With PET-MAD-S 1.6 (machine-learned potential), we obtain for W5Ti3 in P-4m2 a lowest ω_opt(Γ) (< 0 if imaginary) of 90.49 cm^-1.

Calculations on HfZrTiS6 in P312 with r2SCAN+rVV10 yield a computed VBM–CBM gap of 0.81 eV.

With hybrid DFT (HSE06), we obtain for Zr4N in Pm-3m (remark: doubtful: it includes the strain energy of another functional's geometry) an enthalpy of formation of -0.75 eV per atom.

Calculations on cubic BaSi2 (uniaxially strained by +1.5% along [001]) with hybrid DFT (HSE06) yield a volume of 25.4 Å³/atom. As measured, unstrained BaSi2 (P-3m1) has a volume of 25.20 Å³/atom (diffraction).

Calculations on SrCuGe in P63/mmc (+1.6% biaxial strain in the (11-20) plane) with hybrid DFT (HSE06) yield a density of states within about 0.2 eV of the Fermi energy of 0.409 states/eV per atom, a strain energy of 2.581 meV atom⁻¹ and a mean biaxial stress (tension positive) of 1.157 GPa.

With HSE06+D3(BJ), we obtain for trigonal Pt2HfS2Se4 in P3m1 a computed VBM–CBM gap of 0.78 eV.

Calculations on rhombohedral CaBaPBr in R-3m with PET-OMat-S (machine-learned potential) (remark: doubtful: it relaxed to a cell whose proportions differ from the given one's by over 8%) yield a lowest ω_opt(Γ) (< 0 if imaginary) of 32.28 cm^-1, a lattice thermal conductivity (κ_xx + κ_yy + κ_zz)/3 at 300 K of 1.479 W/(m·K), a basal-plane (⊥ c) lattice thermal conductivity at T = 300 K of 2.118 W/(m·K), a c-axis component of the lattice thermal conductivity tensor at 300 K of 0.200 W/(m·K) and an orientation-averaged phonon thermal conductivity at 300 K for isotopically pure material of 1.484 W/(m·K).

With DFT (PBEsol), we obtain for tetragonal CuAg2SiTe4 in I-42m (uniaxially strained by +1% along [001]) (remark: without LO-TO splitting) a highest-frequency Γ mode without LO–TO splitting of 319 cm^-1.

Calculations on tetragonal Sc4GaN5 in I4/m with DFT (r2SCAN) (remark: without LO-TO splitting) yield a highest-frequency Γ mode without LO–TO splitting of 585 cm^-1.

Calculations on CaLaZnCu in P3m1 with r2SCAN+SOC (remark: doubtful) yield a ⟨v_F⟩ of 2.467 10⁵ m/s.

Calculations on tetragonal Bi2O2Se in I4/mmm (-3% (110) biaxial strain) with DFT (PBEsol) yield a lattice parameter a of 3.853 Å, a lattice parameter c of 11.79 Å, a density ρ of 10.05 g cm⁻³, a ⟨d_NN⟩ of 2.469 Å, a distance from oxygen to the closest atom in its first coordination shell of 2.298 Å and a longest O–neighbour distance in the first coordination sphere of 2.298 Å. Measurements on unstrained Bi2O2Se (tetragonal layered, I4/mmm) find a = 3.88, c = 12.16 Å.

Calculations on cubic GaCuRhTi in F-43m (-2.4% (111) biaxial strain) with hybrid DFT (HSE06) yield a computed VBM–CBM gap of 0.00 eV.

With DFT (PBEsol), we obtain for HgBe3S2Se2 in Pmm2 an enthalpy of formation of -0.70 eV per atom.

With SevenNet-l3i5 (machine-learned potential), we obtain for tetragonal Cd5S3Se2 in I-4m2 (uniaxially strained by -1% along [001]) a strain energy of 0.206 meV atom⁻¹ and a σ (uniaxial, tension positive) of -0.233 GPa.

With HSE06+D3(BJ), we obtain for rhombohedral InSCl in R3m a computed lowest direct band-gap energy E_dir of 3.162 eV.

Calculations on rhombohedral LaSbO3 in R3m with HSE06+BSE (remark: doubtful) yield an E_B of the lowest-lying direct exciton of 0.559 eV, an energy of the first bright exciton of 4.209 eV and a real part of the complex refractive index at 589 nm with excitonic effects of 2.071.

With DFT (r2SCAN), we obtain for rhombohedral Sn2Pb3Se4Te in R3m (+6.75% [0001]/[1-100] shear strain) a ⟨d_NN⟩ of 2.937 Å, a distance from tin to the closest atom in its first coordination shell of 2.855 Å and a longest Sn–neighbour distance in the first coordination sphere of 3.329 Å.

Calculations on trigonal Ca2SrF6 in P-31m with DFT (r2SCAN) yield a computed VBM–CBM gap of 7.46 eV.

Calculations on Zr2CuZn in P4/mmm with HSE12s yield a density of states within about 0.2 eV of the Fermi energy of 0.887 states/eV per atom and a ⟨v_F⟩ of 2.767 10⁵ m/s.

With LMBJ, we obtain for TlBiSTe in R3m a computed lowest direct band-gap energy E_dir of 1.004 eV.

With DFT (PBEsol), we obtain for monoclinic Li3NaCs2F6 in C2 a maximum phonon frequency at Γ (simulation cell) of 518.9 cm^-1.

With CHGNet 0.3.0 (machine-learned potential), we obtain for tetragonal NiCuMoTi3 in I4/mmm (+2% equibiaxial strain in (110), other strain components zero) a lowest ω_opt(Γ) (< 0 if imaginary) of -48.11 cm^-1.

Calculations on cubic V2RbCsN4 in F-43m with AM05 yield a computed lowest direct band-gap energy E_dir of 0.535 eV.

With DFT (r2SCAN), we obtain for Ge3Si2C in P3m1 (-1% biaxial strain in the (10-10) plane) (remark: without LO-TO splitting) a highest-frequency Γ mode without LO–TO splitting of 763 cm^-1.

With hybrid DFT (HSE06), we obtain for tetragonal CoRhYP2 in I-4m2 (with the lattice vectors of CaRhCoP2) a lowest ω_opt(Γ) (< 0 if imaginary) of 114.8 cm^-1.

Calculations on trigonal PdV2SrO8 in P-3 with DFT (PBEsol) yield an effective mass of electrons of 2.46 m_e.

With DFT (r2SCAN), we obtain for triclinic ScInLi2Se3S in P1 a static dielectric constant ε_0 of 8.0.

Calculations on orthorhombic Al3Ni5 in Cmmm with WC yield a density of states within about 0.2 eV of the Fermi energy of 0.490 states/eV per atom.

Calculations on orthorhombic Pb2Si5C in Cmm2 (with the lattice vectors of Sn2Si5C) with hybrid DFT (HSE06) yield a computed VBM–CBM gap of 0.00 eV.

Calculations on monoclinic GaCdCuS3 in Cm (+1.5% (001) biaxial strain) with HLE16 yield a computed lowest direct band-gap energy E_dir of 1.319 eV.

With DFT (r2SCAN), we obtain for trigonal W5Ta in P-3m1 a lattice parameter a of 4.508 Å, a lattice parameter c of 5.517 Å, a density ρ of 18.82 g cm⁻³ and a ⟨d_NN⟩ of 2.752 Å.

With hybrid DFT (HSE06), we obtain for orthorhombic BeHgMgS3 in Imm2 (-4.5% equibiaxial strain in (001), other strain components zero) a lowest ω_opt(Γ) (< 0 if imaginary) of 17.87 cm^-1.